1. Mo3Si4C7 (R3m, rhombohedral), under an applied pressure of 5 GPa: DFT (r2SCAN) lattice constant a 3.081 Å, lattice constant c 56.87 Å, density 5.161 g/cm³, mean distance to the nearest neighbour 1.902 Å, shortest distance from C to its first shell of neighbours 1.852 Å, longest distance from C to its first shell of neighbours 2.095 Å
2. CF5NS2 (P-1), at 1.5 GPa: HSE06+D3 lattice constant a 4.687 Å, lattice constant b 7.055 Å, lattice constant c 7.566 Å, density 2.473 g/cm³, mean distance to the nearest neighbour 1.490 Å, shortest distance from F to its first shell of neighbours 1.569 Å [measured: CF5NS2 (P-1): a = 4.851, b = 7.407, c = 7.946 Å (single crystal, low-temperature single-crystal X-ray diffraction, on the paper's own axes)]
3. Ba2Li2STeF2 (P4mm, tetragonal): r2SCAN+rVV10 lattice constant a 4.322 Å, lattice constant c 9.393 Å, density 4.600 g/cm³, mean distance to the nearest neighbour 2.608 Å
4. WMo2Se6 (P-6m2, hexagonal): r2SCAN+rVV10 lattice constant a 3.307 Å, lattice constant c 20.29 Å, density 7.344 g/cm³, mean distance to the nearest neighbour 2.531 Å
5. Ge8SiC7 (P3m1, trigonal): r2SCAN+rVV10 lattice constant a 2.923 Å, lattice constant c 29.50 Å, density 5.276 g/cm³, mean distance to the nearest neighbour 1.891 Å, shortest distance from C to its first shell of neighbours 1.575 Å, longest distance from C to its first shell of neighbours 1.978 Å
6. eta-AuSn4 (Ccce, orthorhombic), +1% equibiaxial strain in (001): DFT (r2SCAN) lattice constant a 6.558 Å, lattice constant b 12.16 Å, lattice constant c 6.475 Å, density 8.644 g/cm³, mean distance to the nearest neighbour 2.901 Å, shortest distance from Sn to its first shell of neighbours 2.901 Å [measured: AuSn4 (Ccce): a = 6.547, b = 11.757, c = 6.496 Å (X-ray diffraction, on the paper's own axes); unstrained AuSn4 (Aea2): density = 8.931 g/cm³ (297.8 K, specific gravity of alloy at this composition)]
7. TaPt3Se8 (C2/m, monoclinic), under an applied pressure of 2 GPa: r2SCAN+D3(BJ) lattice constant a 22.52 Å, lattice constant b 3.664 Å, lattice constant c 6.356 Å, density 9.226 g/cm³, mean distance to the nearest neighbour 2.520 Å, shortest distance from Se to its first shell of neighbours 2.488 Å
8. Co2Ag2Ir3 (Cm, monoclinic), -0.8% equibiaxial strain in (001): DFT (PBEsol) lattice constant a 9.110 Å, lattice constant b 2.671 Å, lattice constant c 7.879 Å, density 15.79 g/cm³, mean distance to the nearest neighbour 2.546 Å, shortest distance from Ir to its first shell of neighbours 2.500 Å